Tl4H3F in I4/mmm was studied in HSE06, where its average volume per atom equals 20.8 A^3/atom.
In the lab, FePt3 (Pm-3m) shows a volume of 14.42 Å³/atom (diffraction). FePt3 in P4/mmm was studied in EAM (force field), where its average volume per atom equals 13.9 A^3/atom.
In experiments on HgO (Imm2), the volume is 16.13 Å³/atom (diffraction). cinnabar-type mercuric oxide was studied in PET-OMat-S+D3(BJ) (machine-learned potential), where its average volume per atom equals 16.8 A^3/atom.
Within HSE06, CuIn3As2S2 in P-4m2 is found to have an average volume per atom of 24.9 A^3/atom.